| compound | symmetry | system | method | remark | result | experiment |
|---|---|---|---|---|---|---|
| the gas-phase ion-pair formation e⁻ + SiMe3Br → SiMe2Br⁺ + CH3⁻ + e⁻ | - | - | r2SCAN-D4//ωB97X-D3(BJ) | not checked against measurements | thermochemical threshold at 0 K 10.50 eV | - |
| Si + OH dissociation channel of the isolated Si(OH) molecule | - | - | r2SCAN-D4//ωB97X-D3(BJ) | not checked against measurements | energy required to break the bond at T = 0 K 4.97 eV | - |
| reaction Al(CH3)(Cp)* → Al(Cp)* + CH3* on Al/Ir-terminated IrAl(110) | - | - | optB88-vdW//rev-vdW-DF2 | this method puts whole depositions too far uphill | energy change of the surface reaction, each species adsorbed on its own 0.33 eV | - |
| silanol-terminated SiO2(101) in the α-cristobalite structure, αOH = 4.9 OH/nm² (single silanols only) | - | reaction O-SiMe3* + SiCl4 → O-SiCl3* + SiMe3Cl (inhibitor's displacement; following O-H* + SiMe3(NMe2) → O-SiMe3* + HNMe2; the grafted Si is bonded to one O of the surface), lateral cell area of 1.63 nm² | HSE06-D3(BJ)//r2SCAN+rVV10 | not checked against measurements | adsorption energy of the reactant before it reacts (negative values mean binding) -0.53 eV; E(separated products) − E(separated reactants) -0.21 eV; reaction energy ΔE, separated reactants → adsorbed products (before desorption) -0.73 eV; ΔE_des of the gaseous product 0.53 eV | - |
| Hf0.5Zr0.5O2:Ge (6.25 cat%) in the monoclinic P21/c phase | - | lattice-matched to the polar phase's (001) plane under +1% biaxial strain, own minimum-energy orientation, cation disorder from a single Hf15Zr15Ge2O64 SQS | LDA | not checked against measurements | shortest axis of the pseudocubic unit cell 5.027 Å; intermediate pseudocubic lattice parameter 5.098 Å; longest pseudocubic lattice constant 5.266 Å | - |
| Hg2 Rh1 | P4/mmm | - | r2SCAN | - | lattice parameter a 4.586 Å; lattice parameter c 3.031 Å | a = 4.551, c = 2.998 Å (diffraction) |
| amorphous mixed oxide of indium, gallium and zinc in the atomic proportions 3:2:1 | - | Ga atom (bonded to 4 O; 3.46 Å from the defect) at an O vacancy (charge +2; the missing O was bonded to 2 In and 1 Ga; nearest metals In at 2.0 Å, In at 2.4 Å, Ga at 2.6 Å, Ga at 3.0 Å and Ga at 3.4 Å) | r2SCAN | not checked against measurements; a learned potential made the glass; without the cell's charged background, about 0.2 eV higher per unit of positive charge; with the core hole its sign may differ | Ga 1s binding energy shift without final-state effects, relative to the Ga average in the defect-free film 0.58 eV; ΔEB(Ga 1s, initial state) with respect to the same site in the defect-free cell -0.18 eV | - |
| a-GaZnO (Ga:Zn = 1:5) | - | O atom (neighbours Zn at 1.85 Å (which has 3 O), Zn at 1.89 Å (4 O), Zn at 1.89 Å (4 O); 3.14 Å from the defect) at interstitial H (charge 0; as H on metal; nearest metals Zn at 1.7 Å, Zn at 1.8 Å, Zn at 3.1 Å, Zn at 3.3 Å and Ga at 3.3 Å) | LAK on r2SCAN geometries | a learned potential made the glass; the structure isn't a minimum in HSE06; this form is never the stable one in HSE06 | s contribution to the local spin moment in the PAW sphere 0.002 electrons; atomic p spin population (PAW sphere) 0.070 electrons | - |
| amorphous mixed oxide of indium, gallium and zinc in the atomic proportions 2:1:2 | - | H atom (of a hydroxyl; nearest O at 0.968 and 2.36 Å; its O has Zn at 1.96 Å (which has 4 O), Zn at 2.28 Å (5 O), In at 2.53 Å (6 O)) at interstitial H (charge -1; as a hydroxyl; nearest metals Zn at 2.5 Å, In at 2.6 Å, Ga at 2.6 Å, Zn at 2.6 Å and Zn at 2.7 Å) | LAK on r2SCAN geometries | such values missed their lab check, which had only other elements; a learned potential made the glass; it may ionize in a larger cell; metals trap two of the electrons, and in HSE06 such forms are almost never as stable as charge +1 | ²H QCC (C_Q) 0.293 MHz; EFG tensor asymmetry 0.03 | - |
| β-ZrF4 (100) surface | - | top Zr atom (originally bonded to 6 F) carrying 4 NH2 (the surface has 4 F fewer), A = 1.54 nm² per surface cell | r2SCAN+rVV10 | a state may be metastable | net Bader charge on the Zr atom 2.66 e; combined Bader charge of the ligands -2.23 e; outward relaxation of the Zr atom 0.08 Å; shortest Zr–surface bond length 2.10 Å; CN of Zr to the surface (remaining bonds, excluding ligands) 2 | - |
| N_W in WSi2(112) (tetragonal, Si-terminated, site depth 1.2 Å) | - | N moves off-site on relaxation | rev-vdW-DF2 | this method missed its lab check on pure metals | substitutional impurity formation energy (μ_N set by gaseous NH3 minus 3/2 H2, μ_W by bulk solid W) 2.26 eV; solute segregation energy (zero at the corresponding site 5.1 Å deep, negative where this site is more stable) -2.05 eV | - |
| diamond cubic Si | Fd-3m | Co on Si's site, charge -2, spin 3/2, about Td symmetry, nucleus: Si with 4 Si at 2.35 to 2.36 Å, 7.71 Å from the atom with the most spin, mean of 12 alike | HSE06 | sensitive to the k-mesh; the isotropic part lacks core polarization | ²⁹Si Fermi contact term -1.44 MHz; anisotropic part b of the silicon-29 hyperfine interaction (where A∥ = a + 2b) -0.21 MHz | - |
| gas-phase dissociation RhCp(C4H6) → RhCp + 1,3-C4H6 | - | ligand: butadiene | ωB97M-V//ωB97X-D3(BJ) | not checked against measurements | energy required to break the bond at T = 0 K 3.05 eV | - |
| the third transition state in the aqueous oxidation of the Si-Si bond of SiH2(OH)-SiH(SiH3)2 (a cluster model of silicon) by peracetic acid | - | 3 further explicit waters, etchant at 1 mol/L, multistep oxidation; at this point: Si-O forms, Si-Si breaks, O-O breaks and 2 H transfers | ωB97M-V/SMD//B3LYP-D4 | - | WBI(Si–Si_leaving) 0.75; IAO-derived charge of the silicon center 1.00 e; charge of the departing Si atom in the intrinsic atomic orbital basis -0.02 e | - |
| gas-phase reaction SiI2(CH3)2 → SiI2CH2 + CH4 | - | - | PBE0-D3(BJ) | - | abs(ν_imag) at the TS 928 1/cm; C-H bond length in the transition state (breaking bond) 1.766 Å; Si-C bond length in the transition state (breaking bond) 2.166 Å; C–H distance in the transition state, forming bond 1.268 Å | - |
| VO(OiPr)3 adsorbed on hydroxylated α-Al2O3(0001), with 15.3 bridging OH per nm² | - | molecularly adsorbed at 0.73 per nm² | r2SCAN+rVV10 | not checked against measurements | electronic adsorption energy ΔE_ads, exothermic negative -1.56 eV | - |
| the reaction cyclo[CH(SiH)CHCHCHCH]* → cyclo[CH(Si)CHCHCHCH]* + H* on Sc/Si-terminated ScSi(010) (axes c < a < b) | - | - | harmonic transition-state theory on RPBE//rev-vdW-DF2 | the program warned about an electronic state | log10 kf(200 °C) in s⁻¹ 9.4; log10 kf(300 °C) in s⁻¹ 10.1; log10 kf(400 °C) in s⁻¹ 10.6 | - |
| bare GaAs(110) surface | - | reaction Te (adatom) + As (top layer) → Te (top layer) + As (adatom) (an adatom's exchange into the top layer), lateral cell area of 1.35 nm² | transition-state theory on r2SCAN+rVV10 | not checked against measurements; a spin crossing wasn't calculated; its electronic state is in doubt | log10 k (k in s⁻¹) at 400 °C 5.7; log10 k (k in s⁻¹) at 550 °C 7.0; log10 k (k in s⁻¹) at 700 °C 7.9 | - |
| aqueous [Sc(C2H6O7P2)(H2O)5]⁺ | - | capped trigonal prismatic, singlet, ligand bound by 2 phosphoryl O, protonated at alcohol O and phosphoryl O ×2; ligand, in any protonation state: 1-hydroxyethane-1,1-diphosphonate | ωB97M-V/SMD//B3LYP-D4 with 12 explicit outer waters | - | total charge on the outer waters from IAO population analysis 0.32 e | - |
| chd adsorbed on Si-terminated Mo3Si(110) | - | chd: 1,3-cyclohexadiene | RPBE//rev-vdW-DF2 | the same calculation in rev-vdW-DF2 missed its lab check | adsorbate binding energy (negative = attractive) -0.10 eV; formation energy (reference species: CH4(g), H2(g)) 7.16 eV | - |
| low-density non-crystalline InGaZnO4 (mass density 4.75 g/cm³) | - | O atom (bonded to 1 In, 1 Ga and 1 Zn; 3.05 Å from the defect) at interstitial H (charge -1; as H on metal; nearest metals Ga at 1.5 Å, Ga at 3.2 Å and In at 4.0 Å) | r2SCAN | not checked against measurements; a learned potential made the glass; usually not the lowest form at this charge; without the cell's charged background, about 0.2 eV higher per unit of positive charge; with the core hole its sign may differ | O 1s binding energy shift without final-state effects, relative to the O average in the defect-free film -0.01 eV; ΔEB(O 1s, initial state) with respect to the same site in the defect-free cell -0.01 eV | - |
| dissociation of CNH* into CN* and H* on the Si-terminated TiSi(210) surface (lattice parameters b < c < a) | - | - | harmonic transition-state theory on rev-vdW-DF2 | this method missed its lab check on barriers | log10 kf(200 °C) in s⁻¹ 4.5; log10 kf(300 °C) in s⁻¹ 6.2; log10 kf(400 °C) in s⁻¹ 7.4; 300 °C reverse rate constant per site at unit coverages, log10(k/s⁻¹) 4.7 | - |
| single Mo adatom at a close-packed step on vicinal Rh(100) | - | - | PBEsol | the same calculation in r2SCAN+rVV10 missed its lab check on barriers | hop barrier on the terrace at the top of the step 1.337 eV; step-edge diffusion barrier (hopping along the step's foot) 1.000 eV; downhill hopping barrier across the step, from the upper edge 1.940 eV; ES barrier for descent by hopping, E_saddle(step) − E_saddle(terrace) 0.933 eV; step-down diffusion barrier via atomic exchange, relative to the upper-edge site 0.597 eV; ES barrier for descent by exchange, E_saddle(step) − E_saddle(terrace) -0.410 eV | - |
| amorphous mixed oxide of indium, gallium and zinc in the atomic proportions 10:1:1 | - | O atom (bonded to 4 In; 2.75 Å from the defect) at an O vacancy holding two H (charge +2; as one H on metal and a hydroxyl; the missing O was bonded to 4 In; nearest metals In at 2.1 Å, In at 2.2 Å, In at 2.3 Å, In at 2.3 Å and In at 3.4 Å) | LAK on r2SCAN geometries | such values missed their lab check; a learned potential made the glass | oxygen-17 quadrupolar coupling C_Q -1.29 MHz | - |
| gaseous CrO2Cl | - | name: chlorodioxochromium | binary-encounter-Bethe (BEB) theory on Hartree-Fock orbitals with an ωB97M-V threshold | not checked against measurements; its ionization threshold is unsure; Hartree-Fock's electronic state may differ from DFT's | σ_ion (total, electron impact, 12 eV) 0.0397 Å²; σ_ion (total, electron impact, 15 eV) 0.621 Å²; σ_ion (total, electron impact, 20 eV) 2.12 Å²; σ_ion (total, electron impact, 30 eV) 4.62 Å²; σ_ion (total, electron impact, 50 eV) 6.98 Å²; σ_ion (total, electron impact, 70 eV) 7.74 Å² | - |
| Al0.75Sc0.25N (wurtzite), Ga content 16.7% of cation sites | - | (0001) film, +3% biaxial strain, Al28Sc12Ga8N48 SQS cell, homogeneous polarization switching via the h-BN-like structure | PBEsol | the same calculation in r2SCAN+rVV10 missed its lab check; real films switch at far lower fields | intrinsic Ec from the steepest slope of the path (forward) 14.2 MV/cm; intrinsic Ec from the steepest slope of the path (backward) 13.8 MV/cm | - |
| the gas-phase reaction W(CO)4 → W(CO)3 + CO | - | - | ωB97M-V//PBE0-D3(BJ) | this method missed its lab check | DH_298 (bond dissociation enthalpy) 175.7 kJ mol⁻¹; ΔG_rxn at 298 K and 1 bar 132 kJ mol⁻¹; ΔG_rxn at 500 K and 1 bar 101 kJ mol⁻¹; ΔG_rxn at 700 K and 1 bar 70 kJ mol⁻¹ | - |
| Mg-doped monoclinic Hf0.5Zr0.5O2 (P21/c) with Mg on 3.12% of cation sites and charge-compensating vacancies on 1.56% of O sites | - | lattice-matched to the polar phase's (111) plane under +1% biaxial strain, own minimum-energy orientation, cation disorder from a single Zr16Hf15MgO63 SQS | r2SCAN | not checked against measurements | calculated energy band gap (counting any defect levels) 4.24 eV | - |
| non-polar orthorhombic (Pbcn) HfO2 with Gd on 3.12% of the cation sites and F on 1.56% of the anion sites | - | stress-free, one quasi-random Hf31GdO63F cell | HSE06 on r2SCAN+rVV10 geometries | not checked against measurements; 4f levels left out | offset of the highest occupied level from that of the polar Pca2_1 phase, aligned at the anions -0.38 eV; ΔEC relative to the polar Pca21 phase (aligned at the anions) 0.08 eV | - |
| monoclinic HfO2 | P21/c | Re on Hf's site, net spin 2 μB at charge +1 and 3 μB at charge 0 | DD-r2SCAN | - | (+/0) thermodynamic transition level above the valence band edge 3.26 eV; (+/0) thermodynamic transition level below the conduction band edge 3.32 eV | - |
| isolated neutral O–Cu atom pair | - | lowest electronic state located, positive if the negative end points away from Cu | scalar-relativistic r2SCAN | - | net electric dipole at a pair distance of 0.125 Å -0.84 D; net electric dipole at a pair distance of 0.15 Å -0.24 D; net electric dipole at a pair distance of 0.2 Å 0.16 D; net electric dipole at a pair distance of 0.25 Å 0.39 D; net electric dipole at a pair distance of 0.3 Å 0.84 D; net electric dipole at a pair distance of 0.35 Å 0.70 D | - |
| Ta-on-Al substitutional defect at a CsCl-type NiAl Σ5 (310)[001] symmetric tilt CSL boundary | - | 3.86 solute atoms/nm² | r2SCAN + Landauer transport | this method missed its lab check on pure metals' clean boundaries; the solute changed the boundary's structure; may not be converged | solute contribution to the specific grain boundary resistance 0.3 fΩ m²; ASR (area-specific resistance) 0.875 fΩ m²; electron reflection coefficient R (mean) 46.7 %; areal Landauer conductance 0.5338 ×10¹⁵ S/m² | - |